Relaxed structures from a DFT study of Sr on Ga's site in Ga2O3 (R-3c)

They can include metastable forms and reference structures, such as a clean host or a free molecule. Learned potentials proposed many of the starting structures, and made any amorphous part.

A periodic cell (Ga31O48Sr, charge -1), relaxed in r2SCAN with forces of up to 0.38 eV/Å left:
80
Lattice="-4.9855 -8.6352 0 -9.971 0 0 -4.9855 -2.8784 -8.9624" pbc="T T T"
Ga -14.955 -8.636 -8.675
Ga -9.97 -8.55 -8.689
Ga -12.383 -4.359 -8.689
Ga -7.551 -4.362 -8.689
O -8.776 -9.706 -7.871
O -9.18 -7.005 -7.857
O -11.444 -5.818 -7.859
O -13.98 -4.818 -7.871
O -9.282 -4.447 -7.856
O -7.146 -2.748 -7.871
O -14.067 -10.031 -7.808
O -11.692 -8.784 -7.838
O -16.606 -8.705 -7.808
O -14.19 -7.171 -7.807
O -6.485 -5.736 -7.838
O -11.73 -2.747 -7.837
Sr -4.984 -2.883 -7.419
Ga -12.462 -7.218 -7.014
Ga -7.458 -7.188 -7.014
Ga -9.987 -2.867 -7.013
Ga -12.5 -10.089 -6.405
Ga -17.439 -10.034 -6.405
Ga -14.926 -5.787 -6.407
Ga -9.969 -5.759 -6.434
O -15.714 -10.203 -5.57
O -13.219 -8.515 -5.57
O -8.223 -8.474 -5.563
O -15.931 -7.197 -5.569
O -10.943 -7.197 -5.599
O -13.194 -5.917 -5.565
O -8.235 -5.885 -5.601
O -10.731 -4.197 -5.602
O -8.493 -2.889 -5.563
O -10.81 -10.155 -5.521
O -5.743 -4.29 -5.521
O -13.357 -2.832 -5.522
Ga -14.955 -8.637 -4.772
Ga -9.981 -8.64 -4.782
Ga -12.461 -4.308 -4.783
Ga -7.469 -4.33 -4.781
Ga -4.985 -2.879 -4.298
Ga -12.462 -7.19 -4.179
Ga -7.482 -7.2 -4.179
Ga -9.963 -2.885 -4.179
O -9.229 -7.317 -3.369
O -11.691 -5.616 -3.371
O -8.986 -4.338 -3.37
O -3.992 -4.296 -3.373
O -6.706 -3.03 -3.372
O -4.254 -1.31 -3.372
O -11.516 -8.617 -3.315
O -6.491 -8.636 -3.341
O -14.2 -7.329 -3.341
O -6.719 -5.667 -3.314
O -11.671 -2.986 -3.315
O -9.216 -1.306 -3.341
Ga -4.956 -5.741 -2.553
Ga -7.475 -1.474 -2.553
Ga -2.519 -1.424 -2.552
Ga -9.969 -5.758 -2.538
Ga -9.998 -8.632 -1.975
Ga -12.444 -4.295 -1.976
Ga -7.463 -4.348 -1.974
Ga -14.954 -8.638 -1.949
O -8.274 -8.772 -1.192
O -13.424 -5.721 -1.192
O -8.209 -2.787 -1.194
O -10.736 -7.062 -1.129
O -8.457 -5.772 -1.129
O -5.727 -4.451 -1.133
O -10.713 -4.444 -1.131
O -3.251 -2.742 -1.132
O -5.969 -1.449 -1.132
O -13.25 -8.759 -1.043
O -5.731 -7.104 -1.043
O -10.925 -1.417 -1.041
Ga -7.534 -7.222 -0.29
Ga -12.453 -7.135 -0.29
Ga -9.917 -2.919 -0.29
Ga -4.982 -2.88 -0.308

A periodic cell (Ga31O48Sr, charge +1), relaxed in r2SCAN with forces of up to 0.28 eV/Å left:
80
Lattice="-4.9855 -8.6352 0 -9.971 0 0 -4.9855 -2.8784 -8.9624" pbc="T T T"
Ga -9.971 -8.554 -8.685
Ga -14.937 -8.538 -8.655
Ga -7.605 -4.353 -8.708
Ga -12.242 -4.264 -8.656
O -8.764 -9.763 -7.907
O -16.613 -8.609 -7.866
O -9.166 -7.005 -7.874
O -11.453 -5.822 -7.867
O -9.304 -4.461 -7.861
O -11.577 -2.633 -7.931
O -14.074 -9.915 -7.783
O -11.691 -8.773 -7.821
O -14.185 -6.888 -7.806
O -6.408 -5.636 -7.823
O -7.281 -2.743 -7.848
Sr -5.108 -2.908 -7.694
Ga -12.449 -7.215 -6.975
Ga -7.451 -7.132 -7.012
O -13.42 -4.3 -7.049
Ga -9.91 -2.837 -7.021
Ga -17.365 -9.986 -6.571
Ga -12.482 -10.086 -6.379
Ga -9.976 -5.773 -6.44
Ga -14.942 -5.791 -6.249
O -13.285 -3.224 -5.993
O -15.757 -10.22 -5.577
O -10.744 -10.222 -5.589
O -13.234 -8.543 -5.56
O -8.201 -8.532 -5.601
O -15.947 -7.225 -5.556
O -10.938 -7.222 -5.598
O -8.239 -5.909 -5.608
O -10.721 -4.226 -5.59
O -13.215 -6.034 -5.456
O -5.798 -4.258 -5.532
O -8.512 -2.88 -5.543
Ga -14.97 -8.673 -4.758
Ga -9.958 -8.676 -4.835
Ga -7.532 -4.353 -4.758
Ga -12.403 -4.45 -4.731
Ga -5.136 -2.92 -4.263
Ga -7.494 -7.229 -4.176
Ga -9.993 -2.899 -4.188
Ga -12.468 -7.262 -4.137
O -4.246 -1.392 -3.486
O -9.236 -7.355 -3.39
O -4.022 -4.286 -3.442
O -11.734 -3 -3.377
O -11.515 -8.676 -3.324
O -6.507 -8.66 -3.336
O -14.224 -7.355 -3.306
O -11.709 -5.66 -3.336
O -6.753 -5.671 -3.314
O -9.017 -4.33 -3.327
O -6.796 -3.031 -3.325
O -9.253 -1.332 -3.308
Ga -4.992 -5.739 -2.566
Ga -2.569 -1.432 -2.6
Ga -9.97 -5.791 -2.544
Ga -7.523 -1.458 -2.504
Ga -14.979 -8.616 -1.964
Ga -10.012 -8.628 -1.996
Ga -12.483 -4.302 -1.996
Ga -7.495 -4.311 -1.93
O -8.288 -8.782 -1.222
O -10.721 -7.044 -1.166
O -13.467 -5.712 -1.216
O -10.755 -4.446 -1.153
O -3.241 -2.737 -1.152
O -5.952 -1.466 -1.163
O -8.485 -5.717 -1.09
O -5.744 -4.452 -1.148
O -13.265 -8.769 -0.994
O -5.766 -7.125 -0.999
O -8.249 -2.708 -1.028
O -10.892 -1.379 -0.968
Ga -12.434 -7.096 -0.362
Ga -10.02 -2.951 -0.373
Ga -7.588 -7.199 -0.278
Ga -4.982 -2.902 -0.318

A periodic cell (Ga31O48Sr, charge +3), relaxed in r2SCAN with forces of up to 0.40 eV/Å left:
80
Lattice="-4.9855 -8.6352 0 -9.971 0 0 -4.9855 -2.8784 -8.9624" pbc="T T T"
O -18.924 -11.463 -8.947
Ga -10.057 -8.599 -8.782
Ga -12.097 -4.349 -8.689
Ga -7.552 -4.294 -8.695
Ga -14.871 -8.561 -8.581
O -18.843 -10.183 -8.143
O -9.21 -7.119 -7.866
O -7.019 -2.691 -7.9
O -14.047 -10.013 -7.768
O -11.685 -8.768 -7.825
O -16.647 -8.743 -7.792
O -14.2 -6.919 -7.782
O -11.449 -5.814 -7.803
O -6.393 -5.645 -7.761
O -9.253 -4.494 -7.839
O -11.665 -2.755 -7.84
Sr -5.069 -3.343 -7.091
Ga -12.441 -7.228 -6.982
Ga -7.517 -7.201 -7.009
Ga -9.91 -2.902 -6.969
Ga -12.468 -10.105 -6.417
Ga -9.982 -5.794 -6.383
Ga -17.378 -10.152 -6.304
Ga -15.018 -6.034 -6.133
O -8.315 -8.612 -5.699
O -15.67 -10.278 -5.554
O -13.231 -8.51 -5.595
O -16.049 -7.395 -5.56
O -10.981 -7.228 -5.571
O -8.247 -5.962 -5.593
O -13.224 -5.856 -5.632
O -10.706 -4.231 -5.564
O -10.81 -10.276 -5.495
O -13.355 -2.899 -5.486
O -8.449 -2.931 -5.537
O -5.745 -4.499 -5.275
Ga -14.928 -8.73 -4.77
Ga -10.011 -8.705 -4.816
Ga -7.534 -4.407 -4.686
Ga -12.424 -4.338 -4.725
Ga -7.537 -7.262 -4.157
Ga -12.476 -7.212 -4.164
Ga -9.968 -2.914 -4.155
Ga -4.995 -2.917 -4.165
O -6.557 -8.723 -3.392
O -9.264 -7.36 -3.396
O -14.271 -7.308 -3.432
O -4.284 -1.332 -3.361
O -11.566 -8.636 -3.269
O -11.717 -5.651 -3.341
O -6.83 -5.722 -3.263
O -9.008 -4.311 -3.257
O -3.99 -4.313 -3.311
O -6.748 -3.091 -3.29
O -11.668 -3.018 -3.282
O -9.227 -1.31 -3.291
Ga -5.036 -5.741 -2.599
Ga -7.465 -1.52 -2.627
Ga -2.568 -1.481 -2.554
Ga -9.971 -5.792 -2.528
Ga -15.132 -8.594 -2.072
Ga -9.969 -8.648 -1.998
Ga -12.48 -4.307 -1.975
Ga -7.494 -4.322 -1.89
O -8.256 -8.779 -1.188
O -13.217 -8.408 -1.217
O -5.79 -7.051 -1.151
O -5.934 -1.477 -1.166
O -10.621 -7.065 -1.134
O -13.457 -5.696 -1.125
O -10.769 -4.502 -1.071
O -5.753 -4.422 -1.129
O -3.2 -2.741 -1.093
O -8.471 -5.7 -1.031
O -10.894 -1.392 -1.018
O -8.258 -2.542 -0.946
Ga -10.06 -2.953 -0.367
Ga -7.54 -7.213 -0.295
Ga -12.238 -6.872 -0.327
Ga -4.903 -2.93 -0.296

A periodic cell (Ga31O48Sr, atomic moments summing to 0.9 μB), relaxed in r2SCAN with forces of up to 0.23 eV/Å left:
80
Lattice="-4.9855 -8.6352 0 -9.971 0 0 -4.9855 -2.8784 -8.9624" pbc="T T T"
Ga -14.97 -8.641 -8.719
Ga -9.972 -8.55 -8.692
Ga -12.344 -4.364 -8.722
Ga -7.554 -4.349 -8.696
O -8.785 -9.732 -7.866
O -9.183 -7.001 -7.86
O -11.44 -5.81 -7.859
O -13.97 -4.922 -7.87
O -9.274 -4.432 -7.86
O -7.118 -2.717 -7.875
O -14.061 -10.004 -7.814
O -11.692 -8.768 -7.839
O -16.604 -8.69 -7.814
O -14.18 -7.137 -7.793
O -6.467 -5.727 -7.838
O -11.737 -2.756 -7.839
Sr -4.957 -2.946 -7.469
Ga -12.421 -7.216 -6.987
Ga -7.469 -7.178 -7.016
Ga -9.988 -2.855 -7.012
Ga -12.485 -10.083 -6.401
Ga -17.444 -10.035 -6.393
Ga -9.96 -5.747 -6.436
Ga -14.963 -5.804 -6.331
O -15.716 -10.204 -5.579
O -10.783 -10.167 -5.555
O -13.219 -8.512 -5.577
O -8.222 -8.471 -5.568
O -15.939 -7.218 -5.564
O -10.937 -7.19 -5.594
O -13.201 -5.922 -5.566
O -8.227 -5.883 -5.607
O -10.73 -4.192 -5.605
O -8.492 -2.878 -5.571
O -5.751 -4.275 -5.534
O -13.367 -2.849 -5.543
Ga -14.951 -8.651 -4.764
Ga -9.977 -8.641 -4.789
Ga -12.455 -4.311 -4.783
Ga -7.479 -4.323 -4.782
Ga -4.983 -2.878 -4.303
Ga -12.461 -7.191 -4.171
Ga -7.485 -7.203 -4.173
Ga -9.966 -2.885 -4.183
O -9.231 -7.319 -3.372
O -11.693 -5.611 -3.376
O -8.986 -4.334 -3.374
O -3.992 -4.295 -3.384
O -6.707 -3.033 -3.384
O -4.26 -1.307 -3.384
O -11.518 -8.622 -3.316
O -6.491 -8.639 -3.341
O -14.2 -7.33 -3.342
O -6.721 -5.666 -3.314
O -11.671 -2.981 -3.309
O -9.22 -1.306 -3.341
Ga -9.969 -5.758 -2.562
Ga -4.955 -5.736 -2.556
Ga -7.478 -1.484 -2.573
Ga -2.535 -1.42 -2.568
Ga -14.957 -8.624 -1.964
Ga -9.997 -8.629 -1.983
Ga -12.457 -4.298 -1.989
Ga -7.461 -4.346 -1.981
O -8.272 -8.767 -1.193
O -13.427 -5.722 -1.193
O -8.22 -2.786 -1.194
O -10.748 -7.062 -1.133
O -8.467 -5.762 -1.125
O -5.726 -4.451 -1.134
O -10.719 -4.449 -1.137
O -3.24 -2.734 -1.134
O -5.966 -1.458 -1.146
O -13.271 -8.776 -1.014
O -5.726 -7.102 -1.041
O -10.921 -1.384 -1.023
Ga -9.97 -2.904 -0.366
Ga -7.521 -7.206 -0.307
Ga -12.466 -7.145 -0.298
Ga -4.969 -2.884 -0.311

A periodic cell (Ga31O48Sr, charge +2, atomic moments summing to 0.9 μB), relaxed in r2SCAN with forces of up to 0.19 eV/Å left:
80
Lattice="-4.9855 -8.6352 0 -9.971 0 0 -4.9855 -2.8784 -8.9624" pbc="T T T"
Ga -7.624 -4.362 -8.76
Ga -9.948 -8.55 -8.677
Ga -14.93 -8.545 -8.703
Ga -12.255 -4.262 -8.666
O -8.763 -9.806 -7.918
O -9.145 -7.014 -7.874
O -11.445 -5.81 -7.87
O -9.282 -4.472 -7.861
O -11.566 -2.645 -7.93
O -7.401 -2.626 -7.902
O -11.701 -8.785 -7.84
O -16.568 -8.634 -7.847
O -14.196 -6.917 -7.815
O -6.417 -5.603 -7.821
O -14.079 -9.998 -7.718
Sr -5.207 -2.886 -7.65
O -13.476 -4.266 -7.097
Ga -12.445 -7.206 -7.003
Ga -7.428 -7.136 -7.01
Ga -9.96 -2.925 -6.954
Ga -17.366 -9.998 -6.576
Ga -9.966 -5.8 -6.444
Ga -12.489 -10.045 -6.3
Ga -14.941 -5.787 -6.248
O -13.296 -3.234 -6.017
O -15.753 -10.231 -5.574
O -10.758 -10.226 -5.579
O -13.264 -8.519 -5.57
O -8.199 -8.539 -5.609
O -15.95 -7.214 -5.558
O -10.944 -7.238 -5.614
O -8.237 -5.919 -5.606
O -10.708 -4.245 -5.585
O -13.207 -6.021 -5.482
O -5.804 -4.252 -5.525
O -8.498 -2.887 -5.54
Ga -14.992 -8.668 -4.754
Ga -9.952 -8.674 -4.837
Ga -12.409 -4.44 -4.741
Ga -7.534 -4.369 -4.745
Ga -12.476 -7.256 -4.152
Ga -7.493 -7.225 -4.181
Ga -9.982 -2.897 -4.166
Ga -5.137 -2.925 -4.247
O -4.256 -1.387 -3.497
O -9.235 -7.354 -3.393
O -11.716 -5.653 -3.353
O -4.013 -4.284 -3.445
O -11.729 -3.004 -3.381
O -11.517 -8.665 -3.326
O -6.504 -8.659 -3.338
O -14.225 -7.353 -3.318
O -6.753 -5.676 -3.294
O -9.01 -4.336 -3.325
O -6.797 -3.027 -3.318
O -9.246 -1.33 -3.312
Ga -9.986 -5.79 -2.575
Ga -4.973 -5.735 -2.575
Ga -2.578 -1.435 -2.639
Ga -7.518 -1.449 -2.5
Ga -14.954 -8.634 -1.979
Ga -10.019 -8.624 -2.002
Ga -12.478 -4.3 -1.996
Ga -7.491 -4.292 -1.934
O -8.274 -8.768 -1.248
O -10.708 -7.032 -1.159
O -13.455 -5.709 -1.212
O -10.75 -4.439 -1.159
O -3.253 -2.73 -1.172
O -5.948 -1.463 -1.16
O -8.486 -5.718 -1.087
O -5.741 -4.464 -1.144
O -13.251 -8.77 -1.009
O -5.71 -7.132 -1.013
O -8.253 -2.709 -1.022
O -10.892 -1.346 -0.935
Ga -7.496 -7.157 -0.434
Ga -12.436 -7.115 -0.374
Ga -10.025 -2.938 -0.365
Ga -4.99 -2.91 -0.317

A periodic cell (Ga31O48Sr, charge +1), relaxed in r2SCAN with forces of up to 0.27 eV/Å left:
80
Lattice="-4.9855 -8.6352 0 -9.971 0 0 -4.9855 -2.8784 -8.9624" pbc="T T T"
Ga -15.003 -8.529 -8.793
Ga -7.641 -4.415 -8.775
Ga -12.414 -4.335 -8.657
Ga -9.938 -8.542 -8.648
O -12.54 -11.133 -7.857
O -8.798 -9.806 -7.864
O -11.455 -5.802 -7.851
O -13.867 -10.374 -7.818
O -11.701 -8.801 -7.849
O -16.563 -8.723 -7.815
O -14.194 -7.175 -7.823
O -9.159 -7.013 -7.847
O -6.517 -5.672 -7.837
O -14.04 -4.731 -7.835
O -9.281 -4.475 -7.838
O -11.708 -2.753 -7.823
Sr -5.234 -2.855 -7.5
Ga -12.46 -7.214 -7.041
Ga -7.428 -7.183 -7.01
Ga -10.068 -2.993 -6.903
Ga -17.476 -10.07 -6.409
Ga -9.962 -5.807 -6.426
Ga -14.915 -5.741 -6.378
Ga -12.477 -10.004 -6.12
O -15.707 -10.21 -5.596
O -13.281 -8.467 -5.573
O -8.208 -8.475 -5.576
O -15.935 -7.161 -5.585
O -10.961 -7.219 -5.601
O -13.189 -5.911 -5.573
O -8.239 -5.883 -5.582
O -10.721 -4.235 -5.559
O -13.409 -2.861 -5.565
O -10.762 -10.143 -5.516
O -5.779 -4.246 -5.534
O -8.481 -2.876 -5.518
Ga -15.008 -8.616 -4.767
Ga -9.95 -8.609 -4.758
Ga -12.481 -4.3 -4.793
Ga -7.479 -4.337 -4.745
Ga -4.98 -2.878 -4.291
Ga -12.472 -7.162 -4.168
Ga -7.483 -7.172 -4.195
Ga -9.966 -2.863 -4.132
O -9.222 -7.3 -3.36
O -11.706 -5.594 -3.365
O -8.981 -4.316 -3.356
O -3.992 -4.286 -3.379
O -6.703 -3 -3.358
O -4.264 -1.285 -3.38
O -11.517 -8.592 -3.314
O -6.491 -8.613 -3.348
O -14.209 -7.31 -3.343
O -6.727 -5.663 -3.272
O -11.683 -2.957 -3.314
O -9.213 -1.286 -3.334
Ga -9.987 -5.735 -2.595
Ga -2.539 -1.398 -2.603
Ga -4.94 -5.718 -2.55
Ga -7.463 -1.441 -2.518
Ga -14.919 -8.64 -1.979
Ga -10.003 -8.618 -1.965
Ga -12.464 -4.281 -1.981
Ga -7.461 -4.278 -1.978
O -8.245 -8.73 -1.205
O -13.423 -5.708 -1.167
O -10.723 -4.375 -1.151
O -8.223 -2.749 -1.166
O -3.305 -2.725 -1.171
O -10.709 -7.032 -1.097
O -8.491 -5.716 -1.129
O -5.74 -4.47 -1.119
O -5.97 -1.425 -1.114
O -13.237 -8.752 -1.049
O -5.663 -7.127 -1.023
O -10.954 -1.328 -0.965
Ga -7.437 -7.097 -0.547
Ga -12.455 -7.143 -0.28
Ga -9.934 -2.854 -0.27
Ga -5.035 -2.891 -0.305

A periodic cell (Ga31O48Sr, charge +2, atomic moments summing to 0.9 μB), relaxed in r2SCAN with forces of up to 0.20 eV/Å left:
80
Lattice="-4.9855 -8.6352 0 -9.971 0 0 -4.9855 -2.8784 -8.9624" pbc="T T T"
Ga -15.001 -8.528 -8.836
Ga -7.641 -4.406 -8.768
Ga -9.951 -8.524 -8.665
Ga -12.389 -4.346 -8.675
O -12.51 -11.144 -7.856
O -8.736 -9.749 -7.865
O -11.459 -5.809 -7.852
O -13.837 -10.384 -7.819
O -11.694 -8.794 -7.844
O -16.557 -8.705 -7.792
O -14.221 -7.161 -7.796
O -9.165 -7.01 -7.846
O -6.513 -5.674 -7.835
O -14.03 -4.807 -7.836
O -9.285 -4.476 -7.841
O -11.713 -2.745 -7.827
Sr -5.163 -2.854 -7.497
Ga -12.442 -7.219 -7.015
Ga -7.454 -7.154 -6.985
Ga -10.06 -2.994 -6.908
Ga -17.453 -10.081 -6.362
Ga -9.967 -5.801 -6.423
Ga -14.947 -5.743 -6.329
Ga -12.475 -10.009 -6.121
O -15.693 -10.205 -5.601
O -13.284 -8.468 -5.58
O -8.204 -8.48 -5.574
O -15.946 -7.171 -5.574
O -10.961 -7.214 -5.591
O -13.2 -5.917 -5.573
O -8.245 -5.882 -5.575
O -10.724 -4.23 -5.563
O -13.414 -2.876 -5.582
O -10.754 -10.145 -5.532
O -5.79 -4.229 -5.545
O -8.484 -2.876 -5.518
Ga -15.002 -8.617 -4.754
Ga -9.95 -8.61 -4.759
Ga -12.48 -4.305 -4.793
Ga -7.488 -4.333 -4.743
Ga -4.985 -2.875 -4.285
Ga -12.473 -7.164 -4.163
Ga -7.485 -7.174 -4.181
Ga -9.968 -2.862 -4.135
O -9.226 -7.305 -3.357
O -11.711 -5.592 -3.365
O -8.982 -4.312 -3.352
O -3.995 -4.286 -3.388
O -6.707 -3.002 -3.361
O -4.267 -1.288 -3.387
O -11.522 -8.593 -3.308
O -6.492 -8.614 -3.343
O -14.21 -7.311 -3.339
O -6.729 -5.661 -3.271
O -11.686 -2.955 -3.32
O -9.218 -1.285 -3.329
Ga -9.987 -5.735 -2.62
Ga -4.942 -5.715 -2.557
Ga -2.547 -1.398 -2.605
Ga -7.468 -1.449 -2.529
Ga -14.929 -8.635 -1.985
Ga -10.002 -8.623 -1.971
Ga -12.475 -4.279 -1.991
Ga -7.46 -4.276 -1.978
O -8.25 -8.732 -1.205
O -13.418 -5.713 -1.171
O -10.731 -4.376 -1.155
O -8.237 -2.753 -1.161
O -3.297 -2.721 -1.17
O -10.71 -7.031 -1.095
O -8.493 -5.716 -1.119
O -5.737 -4.464 -1.123
O -5.974 -1.428 -1.12
O -13.258 -8.768 -1.027
O -5.655 -7.125 -1.006
O -10.959 -1.309 -0.956
Ga -7.434 -7.106 -0.546
Ga -12.455 -7.173 -0.331
Ga -5.025 -2.887 -0.309
Ga -9.979 -2.834 -0.321

A periodic cell (Ga31O48Sr, charge +3), relaxed in r2SCAN with forces of up to 0.24 eV/Å left:
80
Lattice="-4.9855 -8.6352 0 -9.971 0 0 -4.9855 -2.8784 -8.9624" pbc="T T T"
Ga -14.962 -8.487 -8.759
Ga -7.658 -4.382 -8.799
Ga -12.287 -4.248 -8.655
Ga -9.937 -8.538 -8.65
O -12.613 -11.049 -7.878
O -8.778 -9.839 -7.915
O -9.132 -7.012 -7.863
O -11.448 -5.786 -7.855
O -11.572 -2.648 -7.918
O -13.942 -10.327 -7.834
O -11.696 -8.772 -7.84
O -16.541 -8.649 -7.832
O -14.212 -6.925 -7.824
O -6.431 -5.566 -7.812
O -9.262 -4.484 -7.842
Sr -5.337 -2.842 -7.618
O -13.566 -4.217 -7.135
Ga -12.451 -7.199 -7.026
Ga -7.415 -7.136 -7
Ga -10.028 -3.002 -6.888
Ga -17.386 -10.01 -6.572
Ga -9.964 -5.834 -6.434
Ga -14.938 -5.753 -6.243
Ga -12.468 -10.014 -6.112
O -13.321 -3.236 -6.026
O -15.746 -10.238 -5.587
O -13.316 -8.497 -5.604
O -8.194 -8.54 -5.603
O -15.953 -7.188 -5.561
O -10.958 -7.247 -5.602
O -8.242 -5.921 -5.586
O -10.701 -4.267 -5.56
O -10.736 -10.213 -5.543
O -13.201 -6.001 -5.507
O -5.821 -4.232 -5.502
O -8.487 -2.888 -5.515
Ga -15.023 -8.659 -4.758
Ga -9.934 -8.647 -4.806
Ga -12.421 -4.426 -4.745
Ga -7.539 -4.378 -4.718
Ga -12.486 -7.23 -4.153
Ga -7.487 -7.209 -4.184
Ga -5.135 -2.921 -4.211
Ga -9.979 -2.88 -4.135
O -4.266 -1.366 -3.473
O -9.225 -7.342 -3.371
O -11.726 -5.636 -3.35
O -4.012 -4.28 -3.441
O -11.734 -2.99 -3.384
O -11.518 -8.638 -3.328
O -6.503 -8.647 -3.337
O -14.229 -7.337 -3.331
O -6.762 -5.674 -3.26
O -9.008 -4.318 -3.307
O -6.798 -3.003 -3.296
O -9.24 -1.314 -3.31
Ga -2.581 -1.424 -2.659
Ga -9.998 -5.772 -2.598
Ga -4.97 -5.725 -2.566
Ga -7.506 -1.414 -2.479
Ga -14.932 -8.632 -1.989
Ga -10.016 -8.609 -1.98
Ga -12.489 -4.29 -1.996
Ga -7.491 -4.245 -1.916
O -8.247 -8.749 -1.239
O -13.455 -5.697 -1.197
O -10.759 -4.394 -1.165
O -3.277 -2.72 -1.189
O -10.697 -7.003 -1.137
O -8.504 -5.679 -1.076
O -5.747 -4.459 -1.131
O -5.946 -1.439 -1.141
O -13.235 -8.755 -1.031
O -5.675 -7.13 -1.015
O -8.265 -2.681 -1.002
O -10.905 -1.298 -0.899
Ga -7.451 -7.094 -0.586
Ga -12.445 -7.113 -0.367
Ga -10.038 -2.896 -0.348
Ga -5.012 -2.904 -0.308

A periodic cell (Ga75O114Sr, charge -1), relaxed in r2SCAN:
190
Lattice="7.4783 10.0743 4.4812 12.4638 -1.4392 -4.4812 -4.9855 11.5135 -4.4812" pbc="T T T"
O 8.438 8.129 -7.871
O 5.314 10.216 -7.871
O 8.682 11.878 -7.871
Sr 7.479 10.076 -7.435
Ga 7.499 7.167 -6.4
Ga 4.95 11.509 -6.4
Ga 9.984 11.546 -6.4
O 9.228 4.423 -5.587
O 6.492 5.739 -5.594
O 11.489 5.754 -5.611
O 9.239 7.036 -5.573
O 4.22 7.059 -5.602
O 1.73 8.76 -5.611
O 11.717 8.76 -5.602
O 3.965 10.067 -5.573
O 1.708 11.384 -5.587
O 11.724 11.388 -5.594
O 4.217 13.095 -5.594
O 9.228 13.119 -5.573
O 6.496 14.403 -5.601
O 11.496 14.416 -5.587
O 9.213 15.708 -5.611
O 6.715 8.674 -5.523
O 9.072 10.113 -5.522
O 6.647 11.435 -5.522
Ga 7.487 4.317 -4.777
Ga 12.471 4.349 -4.781
Ga 0.023 8.612 -4.781
Ga 4.987 8.623 -4.768
Ga 9.98 8.642 -4.768
Ga 2.487 12.944 -4.777
Ga 7.467 12.957 -4.768
Ga 12.459 12.961 -4.777
Ga 9.939 17.261 -4.781
Ga 7.478 10.074 -4.29
Ga 12.455 1.531 -4.204
Ga 4.988 5.751 -4.19
Ga 9.971 5.757 -4.186
Ga -2.409 10.036 -4.204
Ga 2.492 10.073 -4.185
Ga 12.466 10.08 -4.19
Ga 4.978 14.391 -4.19
Ga 9.97 14.392 -4.186
Ga 12.387 18.656 -4.204
O 10.73 1.307 -3.354
O 8.229 3.025 -3.361
O 13.233 3.082 -3.372
O 5.966 4.314 -3.361
O 10.948 4.319 -3.364
O 3.251 5.629 -3.369
O 8.23 5.634 -3.358
O 13.218 5.654 -3.371
O 0.779 7.313 -3.37
O 10.729 7.324 -3.358
O -1.456 8.586 -3.372
O 3.471 8.633 -3.358
O 8.464 8.648 -3.353
O 13.44 8.636 -3.369
O 0.758 9.946 -3.364
O 5.749 9.933 -3.353
O -1.741 11.642 -3.353
O 3.256 11.642 -3.358
O 8.22 11.642 -3.353
O 13.222 11.646 -3.361
O 0.997 12.948 -3.361
O 10.947 12.946 -3.359
O 13.207 14.25 -3.361
O 3.245 14.263 -3.361
O 8.233 14.265 -3.358
O 5.742 15.957 -3.369
O 10.726 15.958 -3.364
O 8.436 17.256 -3.371
O 13.445 17.275 -3.353
O 10.656 18.555 -3.372
O 8.337 0.087 -3.326
O 5.723 7.302 -3.327
O 10.756 9.941 -3.327
O 5.954 12.98 -3.327
O -1.601 14.324 -3.326
O 15.697 15.812 -3.325
Ga 4.973 2.892 -2.531
Ga 9.968 2.877 -2.535
Ga 14.973 2.878 -2.547
Ga -2.502 7.181 -2.547
Ga 2.502 7.198 -2.536
Ga 7.478 7.213 -2.549
Ga 12.456 7.203 -2.537
Ga -0.001 11.516 -2.535
Ga 5 11.505 -2.548
Ga 9.955 11.505 -2.548
Ga 14.95 11.496 -2.531
Ga 2.51 15.835 -2.531
Ga 7.475 15.821 -2.536
Ga 12.466 15.83 -2.535
Ga 9.962 20.164 -2.547
Ga 2.507 4.343 -1.969
Ga 7.478 4.329 -1.95
Ga 12.462 4.323 -1.954
Ga 0.005 8.633 -1.954
Ga 4.993 8.639 -1.951
Ga 9.963 8.64 -1.951
Ga 14.926 8.635 -1.969
Ga 2.502 12.946 -1.95
Ga 7.477 12.944 -1.951
Ga 12.453 12.947 -1.95
Ga 5 17.244 -1.969
Ga 9.966 17.266 -1.954
Ga 4.973 0.008 -1.949
Ga 17.447 12.938 -1.949
Ga 0.012 17.276 -1.949
O 1.524 2.919 -1.193
O 16.651 8.496 -1.192
O 4.257 18.807 -1.193
O 4.232 1.58 -1.119
O 6.503 2.881 -1.121
O -0.75 4.2 -1.124
O 4.24 4.207 -1.135
O 9.212 4.193 -1.125
O 1.744 5.9 -1.128
O 6.723 5.894 -1.117
O 11.703 5.885 -1.132
O 16.679 5.885 -1.124
O 4.007 7.204 -1.117
O 8.988 7.201 -1.12
O 13.959 7.195 -1.128
O 1.737 8.509 -1.132
O 6.723 8.505 -1.11
O 11.698 8.503 -1.117
O 4.234 10.202 -1.12
O 9.214 10.205 -1.11
O 14.177 10.203 -1.135
O 1.517 11.512 -1.125
O 6.496 11.512 -1.11
O 11.474 11.511 -1.117
O 16.456 11.51 -1.119
O 4.235 12.817 -1.117
O 9.21 12.819 -1.12
O 14.194 12.826 -1.121
O 1.736 14.514 -1.121
O 6.727 14.514 -1.117
O 11.704 14.517 -1.126
O 4.015 15.811 -1.135
O 8.993 15.828 -1.132
O 1.745 17.132 -1.119
O 6.73 17.126 -1.128
O 6.504 20.137 -1.124
Ga 2.514 1.51 -0.29
Ga 4.988 5.771 -0.296
Ga 9.97 5.76 -0.307
Ga 2.495 10.073 -0.307
Ga 7.478 10.074 -0.299
Ga 12.449 10.069 -0.297
Ga 17.376 10.057 -0.29
Ga 4.996 14.382 -0.296
Ga 9.967 14.389 -0.307
Ga 2.543 18.655 -0.29
Ga 5.042 2.904 0.294
Ga 2.492 7.197 0.289
Ga 7.48 7.194 0.292
Ga 12.462 7.195 0.289
Ga 4.983 11.512 0.292
Ga 9.97 11.516 0.292
Ga 14.905 11.55 0.295
Ga 2.486 15.769 0.294
Ga 7.479 15.831 0.289
O 5.774 4.479 1.115
O 3.486 5.77 1.119
O 8.463 5.75 1.103
O 5.749 7.09 1.139
O 10.735 7.06 1.098
O 3.239 8.76 1.098
O 8.23 8.767 1.128
O 13.201 8.769 1.119
O 5.97 10.076 1.128
O 10.926 10.069 1.138
O 3.241 11.383 1.103
O 8.233 11.379 1.128
O 13.174 11.397 1.115
O 5.758 13.064 1.139
O 10.729 13.089 1.103
O 3.484 14.347 1.115
O 8.459 14.402 1.098
O 5.746 15.684 1.119
Ga 9.964 8.609 1.942
Ga 4.966 8.653 1.942
Ga 7.503 12.96 1.942
Ga 7.478 10.074 2.528
O 6.522 8.654 3.439
O 9.185 9.956 3.438
O 6.726 11.611 3.438
